DFT results

SrCrGa3 (P21/m) by DFT (PBE) → largest spin moment on one atom 3.380 μB
HfVO₄ (P-4m2) by HSE06 hybrid DFT → largest spin moment on one atom 1.022 μB
ScCoF₅ (Cmcm) by PBE+U → largest spin moment on one atom 2.810 μB
orthorhombic FeSe (Cmme), +1.5% equibiaxial strain in (001), other strain components zero by r2SCAN+rVV10 → largest spin moment on one atom 2.944 μB
V7NiO12F4 (Cm) by PBE+U → largest spin moment on one atom 1.860 μB
BaMg2FeCu8 (P63/mmc) by DFT (PBE) → largest spin moment on one atom 2.570 μB
AgPdCrF₆ (P-31c) by PBE+U → largest spin moment on one atom 2.880 μB
MnAl₂O₄ spinel (Fd-3m) by DFT-LDA → largest spin moment on one atom 4.694 μB [measured: ordered moment = 3.7 μB (spinel, for Mn, neutron diffraction)]
CaZn3Cr4O12 (Im-3) by r2SCAN meta-GGA → largest spin moment on one atom 2.200 μB
Ba₂LaRuO₆ (R-3) by r2SCAN meta-GGA (remark: not the ground state) → largest spin moment on one atom 1.631 μB [measured: Ba2LaRuO6 (P-1): ordered moment = 1.96 μB (powder, for Ru, neutron diffraction)]
In₂MnFeO₆ (P-6m2), shear strain of +1.12% between the [0001] and [1-100] directions by DFT (PBE) → largest spin moment on one atom 3.943 μB, energy relative to the unstrained cell 0.365 meV/atom, shear stress 0.855 GPa
YGeVO5 (P-1) by PBE+U → largest spin moment on one atom 1.910 μB
ReNa2Cl6 (R-3), on the lattice of ReAg2Cl6 by rVV10 → largest spin moment on one atom 1.776 μB
AgCuCoSn (F-43m), P = 7.5 GPa by DFT (PBEsol) (remark: doubtful) → largest spin moment on one atom 0.000 μB
Ag₅Cr₂Ni₅O₁₂ (C2) by PBE+U → largest spin moment on one atom 2.970 μB
α′-NaV₂O₅, Pmn2₁ symmetry before optimization by r2SCAN+rVV10 → largest spin moment on one atom 0.579 μB
Cr₃Pd₃C (I-42d) by DFT (PBE) → largest spin moment on one atom 2.510 μB
LaNdH₆ (R-3m), -1% [11-20] uniaxial strain by DFT (PBE) → largest spin moment on one atom 2.932 μB, energy relative to the unstrained cell 0.396 meV/atom, uniaxial stress, positive in tension -1.099 GPa
V₄Co₂C (Fd-3m) by DFT (PBE) → largest spin moment on one atom 0.450 μB
YBiCr₂O₆ (R3), biaxial ε_∥ = +1.2%, (0001) plane by BLYP → largest spin moment on one atom 2.802 μB
Sr₂TiMnO₆ (P4/mmm) by r2SCAN meta-GGA (remark: not the ground state) → largest spin moment on one atom 2.584 μB
K9Fe2Sn2 (Cmcm) by DFT (PBE) → largest spin moment on one atom 2.850 μB
MnC₂O₆ (P2₁/c), +2.4% equibiaxial strain in (001), other strain components zero by PBE+D3(BJ) → largest spin moment on one atom 2.907 μB, energy relative to the unstrained cell 1.010 meV/atom, mean in-plane stress, positive in tension 0.886 GPa
HfV₃O₈ (Pmmm) by DFT (PBEsol) (remark: doubtful) → largest spin moment on one atom 0.879 μB
Ca3InMnO6 (C2/c) by PBE+U → largest spin moment on one atom 3.800 μB
CsRb2Fe2F9 (P63/mmc) by r2SCAN meta-GGA → largest spin moment on one atom 4.240 μB
CsMnPtF₅ (Imma) by r2SCAN meta-GGA → largest spin moment on one atom 4.600 μB
Li3VGa2As3 (C2/c) by DFT (PBE) → largest spin moment on one atom 2.240 μB
CaCr₂B₂O₇ (R-3c) by PBE+U → largest spin moment on one atom 2.830 μB
LaYCr2O6 (R3), +1% uniaxial strain along [0001] by DFT (PBEsol) → largest spin moment on one atom 2.815 μB
WReTe4 (P-6m2), at 0.5 GPa by HSE06 hybrid DFT → largest spin moment on one atom 0.956 μB
Sb₂IrCoO₆ (P4mm) by HSE06 hybrid DFT → largest spin moment on one atom 0.543 μB